LaCu2In3 [P6/mmm]
functional: optB86b-vdW
volume: 21 Å³ per atom

SnPbGe2 [Pmc21], -1.6% biaxial strain in the (001) plane
functional: PET-OMAD-S (machine-learned potential)
volume: 29 Å³ per atom

wurtzite BeS [P63mc], +1.5% biaxial strain in the (11-20) plane
functional: SevenNet-l3i5+D3(BJ) (machine-learned potential)
volume: 14 Å³ per atom

La2Ag3AuSi4 [C222]
functional: HSE12
volume: 20 Å³ per atom

PtAlO4 [Cmmm]
functional: WC
volume: 10 Å³ per atom

LiNaMoSe4 [I-4]
functional: PBEsol
volume: 31 Å³ per atom

CdZn4Te5 [R3m]
functional: PBEsol
volume: 29 Å³ per atom

Nb3Ru [Fm-3m]
functional: OFR2
volume: 16 Å³ per atom

Ti2TaMo3 [Cmmm], -1% uniaxial strain along [100]
functional: LDA
volume: 15 Å³ per atom

Ag2AsS3 [Imm2], -3% biaxial strain in the (100) plane
functional: PET-OMat-S (machine-learned potential)
volume: 22 Å³ per atom

Ir2Au [Fd-3m]
functional: HSE06
volume: 16 Å³ per atom

ZrTaSi2 [Pmc21]
functional: HSE06
volume: 16 Å³ per atom

stannite Cu2HgSiTe4 [I-42m]
functional: LDA
volume: 27 Å³ per atom

Sr2FeH6 [Fm-3m]
functional: PBEsol
volume: 11 Å³ per atom

delafossite YCuO2 [R-3m]
functional: PBEsol
remark: doubtful: it relaxed to a cell whose proportions differ from the given one's by over 8%
volume: 15 Å³ per atom

SiSn [P-6m2]
functional: MACE-MPA-0 (machine-learned potential)
volume: 28 Å³ per atom

Sc6Bi3TeSe2 [C2/m]
functional: TM
volume: 24 Å³ per atom

AlB2-type MoB2
functional: LDA
volume: 8 Å³ per atom
experiment: volume = 8.27 Å³/atom (diffraction)

W2Rh3Zn [P4/mmm]
functional: r2SCAN
volume: 14 Å³ per atom

Ba2CuZnAl2 [P-6m2]
functional: PET-OMAD-S (machine-learned potential)
volume: 28 Å³ per atom

ScAuO [P4/nmm]
functional: MS0
volume: 16 Å³ per atom

Fr4BiAsSb4 [Fmm2]
functional: PET-MAD-S 1.6 (machine-learned potential)
volume: 52 Å³ per atom

LiHfRhSn [F-43m]
functional: r2SCAN
volume: 16 Å³ per atom

NaBaIrH6 [F-43m]
functional: PET-MAD-S 1.6 (machine-learned potential)
volume: 13 Å³ per atom

ZrS3 [P21/m], -1.5% uniaxial strain along [010]
functional: r2SCAN+D3(BJ)
volume: 21 Å³ per atom

ZrIr7 [Fm-3m]
functional: r2SCAN
volume: 15 Å³ per atom

MnAu5 [Cmmm]
functional: r2SCAN
volume: 17 Å³ per atom

BaIrCuZn [R3m]
functional: r2SCAN
volume: 23 Å³ per atom

La2OSe2 [Ibam]
functional: LDA
volume: 23 Å³ per atom

CaMgK2I6 [Pm]
functional: rVV10
volume: 39 Å³ per atom

Ir2MgGa [Fm-3m]
functional: LDA
volume: 14 Å³ per atom

EuOCl [R-3m]
functional: PBEsol
volume: 21 Å³ per atom
experiment: EuOCl (P4/nmm): volume = 17.54 Å³/atom (diffraction)